Formula & Symmetry & Case & Method & Remark & Result & observed \\
\hline
hexagonal zirconium titanium tin germanide Zr$_3$Ti$_3$Sn$_2$Ge & P$\bar{6}$2m & - & r2SCAN-L & doubtful: it includes the strain energy of another functional's geometry & enthalpy of formation -0.58 eV per atom & - \\
Ru8Ga & I4/mmm & - & HSE & - & calculated energy gap 0.00 eV & - \\
C11H24Cl6Ga2Te2 & P-1 & - & TM & - & calculated energy gap 4.06 eV & - \\
orthorhombic Fe-Pt-Ni compound Fe$_5$Pt$_6$Ni & Cmmm & - & PET-OMat-S (machine-learned potential) & - & enthalpy of formation -0.23 eV per atom & - \\
rhombohedral manganese titanium chloride MnTiCl$_6$ & R$\bar{3}$ & - & GGA-PBEsol & - & enthalpy of formation -1.36 eV per atom & - \\
hexagonal tantalum tungsten molybdenum nitride TaW$_4$MoN$_6$ & P$\bar{6}$m2 & (11$\bar{2}$0) plane strained biaxially by +3% & PET-MAD-S 1.6 (machine-learned potential) & - & energy relative to the unstrained structure 32.03 meV per atom; mean in-plane stress σ$_∥$ (positive = tensile) 16.17 GPa & - \\
orthorhombic hafnium vanadium molybdenum nitride HfVMo$_2$N$_2$ & Amm2 & - & HISS & - & calculated energy gap 0.00 eV & - \\
orthorhombic In$_6$PSb$_5$ & Pmm2 & - & PET-OMAD-S (machine-learned potential) & - & Debye characteristic temperature from elastic data 196.3 K & - \\
rhombohedral copper aluminum sulfide CuAlS$_2$ & R3m & - & PET-MAD-S 1.6 (machine-learned potential) & - & enthalpy of formation -0.87 eV per atom & - \\
tetragonal V-Cr-Mn compound V$_4$CrMn$_3$ & P4/mmm & - & PET-OMat-S (machine-learned potential) & - & enthalpy of formation -0.26 eV per atom & - \\
trigonal lead tin selenide Pb$_5$SnSe$_6$ & P$\bar{3}$m1 & (11$\bar{2}$0) plane strained biaxially by +1% & SevenNet-0 (machine-learned potential) & - & cell volume per atom 30.0 Å³ per atom & - \\
In4GaSb2As3 & Cm & +0.5% biaxial strain in the (100) plane & MACE-MPA-0 (machine-learned potential) & - & cell volume per atom 31.1 Å³ per atom & - \\
tetragonal Cs$_5$AuO$_2$Te & P4/mmm & - & LDA & - & calculated energy gap 1.10 eV & - \\
tetragonal MoSiC$_2$ & P$\bar{4}$m2 & at a pressure of 7.5 GPa & AM05 & - & density of states N(E) averaged over approximately E$_F$ ± 0.2 eV 0.660 states/eV per atom; average electron speed at the Fermi level 3.997 10⁵ m/s & - \\
MgPdBN & P4/nmm & - & r²SCAN & - & D$_{calc}$ 5.364 g/cm³; mean nearest-neighbour distance 1.738 angstrom; a 3.668 angstrom; cell length c 7.157 angstrom; average Mg-site bond length (5 nearest neighbors) 2.482 angstrom & - \\
tetragonal Zr-Ta-Fe compound ZrTa$_2$Fe$_3$ & P4/mmm & (001) plane strained biaxially by +2.4% & SCAN & - & magnetic moment per atom 0.39 μB per atom & - \\
monoclinic ordered ZrSnS$_{3.5}$Se$_{0.5}$ & Cm & - & LC-ωPBE & - & calculated minimum direct band gap 5.594 eV & - \\
tetragonal barium bismuth hydride Ba$_2$BiH & P4/nmm & - & HSE & - & enthalpy of formation -0.97 eV per atom & - \\
hexagonal Hf-Sn-Bi compound Hf$_6$SnBi$_2$ & P$\bar{6}$ & - & PET-MAD-S 1.6 (machine-learned potential) & - & total energy with respect to the P$\bar{6}$2m configuration with 50% unlike-atom pairs 24.62 meV per atom & - \\
tetragonal Cs$_2$NbO$_3$F & I4mm & - & SevenNet-0 (machine-learned potential) & - & cell volume per atom 19.7 Å³ per atom & - \\
trigonal V$_2$Pt$_3$S$_4$Se$_6$ & P3m1 & (0001) plane strained biaxially by +0.75% & r2SCAN+D3(BJ) & - & magnetic moment per atom 0.16 μB per atom & - \\
monoclinic C$_{28}$H$_{16}$N$_2$ & C2/c & at a pressure of 1.5 GPa & rVV10 & - & cell volume per atom 9.2 Å³ per atom & C28H16N2 (C2/c) at ambient pressure: volume 10.38 Å³/atom (190 K, diffraction) \\
ullmannite-type IrBiSe & - & -1.6% [111] uniaxial strain & GGA-PBEsol & - & effective mass of electrons 0.25 m_e & - \\
MoRuCo & P21/m & - & GGA-PBEsol & - & D$_{calc}$ 11.01 g/cm³; mean nearest-neighbour distance 2.554 angstrom; a 4.582 angstrom; lattice parameter b 4.185 angstrom; cell length c 4.625 angstrom; β (conventional cell) 119.4 degrees & - \\
trigonal sodium lithium iron hydride Na$_2$LiFeH$_6$ & P$\bar{3}$m1 & - & MACE-MPA-0 (machine-learned potential) & - & cell volume per atom 10.9 Å³ per atom & - \\
CaWO3 & Imma & - & RPA@r2SCAN & doubtful: it includes the strain energy of another functional's geometry & enthalpy of formation -2.43 eV per atom & - \\
Nb3MoN2 & P3m1 & - & r²SCAN & - & stiffness matrix element C33 411.1 GPa; stiffness matrix element C44 89.15 GPa; Poisson's ratio ν$_H$ in the Hill approximation 0.318; longitudinal acoustic velocity (polycrystalline average) 6.808 km s⁻¹; transverse elastic wave velocity in the polycrystal 3.515 km s⁻¹; Debye characteristic temperature from elastic data 494.1 K & - \\
Ba2GeSe2S2 & P21/m & - & r2SCAN50 & - & calculated energy gap 5.32 eV & - \\
trigonal magnesium cadmium zinc telluride MgCd$_2$Zn$_3$Te$_6$ & P3m1 & - & r2SCAN+D3(BJ) & - & effective mass of electrons 0.12 m_e & - \\
tetragonal Ba-Mg-Au compound BaMg$_2$Au$_2$ & I4/mmm & - & PET-OMAD-S (machine-learned potential) & without LO-TO splitting & highest optical phonon frequency at Γ 253 cm-1 & - \\
trigonal Hg$_3$Zn$_3$Se$_4$Te$_2$ & P3m1 & - & TM & doubtful: it includes the strain energy of another functional's geometry & enthalpy of formation -0.28 eV per atom & - \\
alpha-cristobalite SiO2 & P41212 & - & SCAN & - & calculated minimum direct band gap 6.306 eV & SiO2 (P42/mnm): optical gap 8.75 eV (single crystal, 290 K, optical absorption threshold) \\